PBEsol gives Sc6Sn2Si (P31m, no. 157) a unit-cell edge length a of 7.659 Å and a length of lattice vector c of 3.855 Å.
Measurements on Nd2CN2O2 (P-3m1) find a = 3.884, c = 8.311 Å (powder X-ray diffraction). PBEsol predicts that Nd2CN2O2 (P-3m1, no. 164) has a unit-cell edge length a of 3.838 Å, a length of lattice vector c of 8.207 Å, a volumetric mass density of 5.718 g/cm3, a mean nearest-neighbour (NN) spacing of 1.848 Å and a shortest interatomic distance of 1.234 Å.
r2SCAN predicts that HfZrAsP (R3m, no. 160) has a unit-cell edge length a of 3.701 Å and a length of lattice vector c of 19.30 Å.
r2SCAN predicts that Al substituting for Ga in perovskite YGaO3 (Pnma) (1 in 8) has a unit-cell edge length a of 5.512 Å, a lattice parameter b of 7.525 Å, a length of lattice vector c of 5.247 Å, a mean dopant-site bond length (CN = 6) of 1.930 Å and a volumetric strain based on volume per atom of -0.859 %.
r2SCAN gives As at the Si position (site 2 of 2) in YSi3 (I4/mmm, no. 139) (site fraction 1/24) a unit-cell edge length a of 7.249 Å, a length of lattice vector c of 10.84 Å, a mean dopant-site bond length (CN = 5) of 2.696 Å and a volumetric strain based on volume per atom of 0.836 %.
PBEsol gives CaCoMnGe2 (I-4m2, no. 119) a unit-cell edge length a of 3.926 Å and a length of lattice vector c of 10.50 Å.
r2SCAN gives Li4HgP2 (R-3m, no. 166) a unit-cell edge length a of 4.352 Å and a length of lattice vector c of 24.24 Å.
r2SCAN predicts that Ni at the Cr position in CrPt2Pd (P4/mmm, no. 123) (site fraction 1/8) has a unit-cell edge length a of 3.894 Å, a length of lattice vector c of 3.877 Å, a mean dopant-site bond length (CN = 12) of 2.734 Å and a volumetric strain based on volume per atom of -0.262 %.
HSE06 gives H substituting for O in scheelite-type SrMoO4 (I41/a) (6.25% H) a unit-cell edge length a of 5.432 Å, a length of lattice vector c of 12.03 Å, a ⟨d_NN⟩ at the dopant site of 1.739 Å and a volumetric strain based on volume per atom of 0.156 %.
r2SCAN predicts that As at the Co position in Heusler FeCo2Ge (site fraction 1/16) has a unit-cell edge length a of 5.759 Å, a mean dopant-site bond length (CN = 8) of 2.586 Å and a volumetric strain based on volume per atom of 2.915 %.
r2SCAN gives CaSc4NiO8 (R3m, no. 160) a unit-cell edge length a of 6.334 Å and a length of lattice vector c of 15.11 Å.
r2SCAN gives Mg substituting for As in Cu3AsS4 (Pmn21) (25% Mg) a unit-cell edge length a of 7.380 Å, a lattice parameter b of 6.413 Å, a length of lattice vector c of 6.169 Å, a mean dopant-site bond length (CN = 4) of 2.406 Å and a volumetric strain based on volume per atom of 0.863 %.
PBEsol gives Ge at the Ga position (14-fold site) in MnCo4Ga3 (R-3m, no. 166) (site fraction 1/12) a unit-cell edge length a of 4.003 Å, a length of lattice vector c of 19.66 Å, a mean dopant-site bond length (CN = 14) of 2.611 Å and a volumetric strain based on volume per atom of 0.102 %.
r2SCAN predicts that Ga3AlP3As (Pm, no. 6) has a unit-cell edge length a of 6.401 Å, a lattice parameter b of 3.885 Å and a length of lattice vector c of 6.729 Å.
r2SCAN predicts that Pd8AuIn2 (Immm, no. 71) has a unit-cell edge length a of 4.240 Å, a lattice parameter b of 7.085 Å, a length of lattice vector c of 12.13 Å, a volumetric mass density of 11.65 g/cm3, a mean nearest-neighbour (NN) spacing of 2.714 Å and a shortest interatomic distance of 2.682 Å.
r2SCAN gives Ge substituting for Ga in chalcopyrite CuGaTe2 (I-42d) (25% Ge) a unit-cell edge length a of 6.064 Å, a length of lattice vector c of 12.10 Å, a mean dopant-site bond length (CN = 4) of 2.763 Å and a volumetric strain based on volume per atom of 1.747 %.